DFT results

With r2SCAN meta-GGA, we obtain for a 2D slab of HfSn2S5Se (-0.75% in-plane biaxial strain) (remark: doubtful) an E_vac − E_VBM of 6.61 eV.
Calculations on Na2TaNbO6 (space group P4/mmm) with PBE0@PBE yield a calculated electronic band gap of 4.38 eV.
Calculations on Sc3AlO6 (space group Cm) with DFT (PBEsol) yield a hole effective mass (harmonic mean over directions) of 2.740 mₑ.
With DFT (PBEsol), we obtain for ordered W0.75Mo0.25O3 (space group Pmm2) (remark: doubtful) a hole effective mass (harmonic mean over directions) of 1.638 mₑ.
Measurements on LaScO3 (Pnma) find a band gap of 6.0 eV (onset of optical conductivity). Calculations on LaScO3 (space group P3m1) with DFT-LDA yield a calculated electronic band gap of 3.53 eV.
Calculations on InGa2N3 (space group P3m1) (+2.4% axial strain in the [1-100] direction) with HSE06@PBE yield a calculated electronic band gap of 1.43 eV.
With r2SCAN meta-GGA, we obtain for Heusler MgNi2In ((001) in-plane biaxial strain of -0.75%) (remark: doubtful: it includes the strain energy of another functional's geometry) an energy relative to the unstrained structure of -0.857 meV/atom.
With GW (G₀W₀@PBE), we obtain for ordered Ge0.25Si0.75 (space group Pmn2_1) (ε_biax = +3% in the (010) plane, all other strains zero) a calculated electronic band gap of 0.89 eV.
Experimentally, BaBr2 (Pnma) has a bulk modulus of 38.6 GPa. With PET-OMAD-S (machine-learned potential), we obtain for hexagonal barium dibromide (space group P-62m) a bulk elastic modulus of 31 GPa.
With vdW-DF2, we obtain for ordered Si0.5Ge2.5N4 (space group Pm) ((001) in-plane biaxial strain of +1%) a calculated electronic band gap of 2.47 eV.
With r2SCAN+D3(BJ)-ATM+SOC, we obtain for Sn3MoS8 (space group P-6m2) an average volume per atom of 21.6 A^3/atom.
With DFT (PBE), we obtain for NaAsF4 (space group R-3m) a mass density of 3.657 g/cc, a mean nearest-neighbour distance of 2.179 Å, an a of 3.889 Å, a c-axis length of 18.08 Å and a mean distance between the arsenic site and the 8 closest atoms of 2.224 Å.
In the lab, unstrained SiO2 (phase not stated) shows a band gap of 9.0 eV (300 K). Calculations on SiO2 (space group P6222) (-0.5% uniaxial strain along [0001]) with HSE06 hybrid DFT yield a calculated electronic band gap of 7.52 eV.
Calculations on B20 cobalt monosilicide ((001) in-plane biaxial strain of +3.6%) with DFT (PBE) yield an energy relative to the unstrained structure of 30.90 meV/atom and a direction-averaged in-plane stress σ_ip (positive for tension) of 11.89 GPa.
Calculations on KNaH2 (space group P4/mmm) (+3% shear strain between [110] and [001]) with DFT (PBE) yield a calculated electronic band gap of 2.49 eV.
Calculations on ScInN2 (space group R-3m) with HSE06 hybrid DFT yield a calculated electronic band gap of 3.13 eV.
Calculations on Sc2ZrAs2S2 (space group Pmmm) (-3% biaxial strain in the (010) plane) with DFT-LDA yield an electronic DOS in a window of about ±0.2 eV centered on the Fermi energy of 0.370 states/eV per atom, an energy relative to the unstrained structure of 34.21 meV/atom and a direction-averaged in-plane stress σ_ip (positive for tension) of -9.869 GPa.
Calculations on GaAlPSb (space group R3m) ((0001) in-plane biaxial strain of -1.5%) with MACE-MPA-0 (machine-learned potential) yield an average volume per atom of 24.7 A^3/atom.
Calculations on LaLuAl2O6 (space group I-42m) (+3.6% axial strain in the [001] direction) with PET-OMAD-S (machine-learned potential) yield an energy relative to the unstrained structure of 9.880 meV/atom and an axial stress under uniaxial loading (tensile positive) of 8.222 GPa.
With HSE03, we obtain for BaSnS3 (space group P6_3/mmc) a calculated minimum direct energy gap of 1.139 eV.
Calculations on ordered HgSe0.5Te0.5 (space group P3m1) with Stillinger-Weber (force field) yield an average volume per atom of 30.8 A^3/atom.
Measurements on WS2 (P63/mmc) find a volume of 17.68 Å³/atom (diffraction). Calculations on WS2 (space group P63/mmc) with vdW-DF-cx yield an average volume per atom of 17.7 A^3/atom.
With DFT (PBEsol), we obtain for ordered Sn0.5Ge0.5 (space group I-4m2) an electronic DOS in a window of about ±0.2 eV centered on the Fermi energy of 0.116 states/eV per atom.
Calculations on InGa2AlO6 (space group R3) (-1% axial strain in the [11-20] direction) with DFT (PBEsol) yield an energy relative to the unstrained structure of 0.921 meV/atom and an axial stress under uniaxial loading (tensile positive) of -2.691 GPa.
Calculations on a sheet of GeBi2Te4 with DFT (PBE) (remark: doubtful: it includes the strain energy of another functional's geometry) yield a ΔE_f of -0.17 eV atom⁻¹.
With SevenNet-l3i5 (machine-learned potential), we obtain for Ga3NPAs (space group P3m1) a polycrystalline shear modulus in the Voigt-Reuss-Hill approximation of 31.30 GPa, a VRH-averaged elastic modulus E of 82.58 GPa, an elastic stiffness coefficient c11 of 116.8 GPa, an elastic stiffness coefficient c12 of 60.53 GPa, an elastic stiffness coefficient c13 of 48.71 GPa and an elastic stiffness coefficient c33 of 135.3 GPa.
With SevenNet-0 (machine-learned potential), we obtain for TiNbO4 (space group Cmmm) an average volume per atom of 11.5 A^3/atom.
With DFT (PBEsol), we obtain for PbSbAsO6 (space group P312) ((0001) in-plane biaxial strain of -1.2%) a strain perpendicular to the (0001) plane of 1.263 %.
With r2SCAN meta-GGA, we obtain for Al2TaBiO8 (space group P2) a mass density of 7.584 g/cc, a mean nearest-neighbour distance of 1.906 Å, an a of 4.598 Å, a unit-cell edge length b of 5.513 Å, a c-axis length of 4.945 Å and a lattice angle β of the conventional cell of 92.63 degrees.
Calculations on InB2P2As (space group I-4m2) with DFT (PBEsol) (remark: without LO-TO splitting) yield a highest-frequency Γ mode without LO–TO splitting of 667 cm^-1.
With PET-OMat-S (machine-learned potential), we obtain for Ti3Sn (space group Fm-3m) (remark: without LO-TO splitting) a highest-frequency Γ mode without LO–TO splitting of 243 cm^-1.
Calculations on Sn4AsF4Cl (space group Cm) ((010) in-plane biaxial strain of +2%) with HSE06@PBE yield a calculated electronic band gap of 1.04 eV.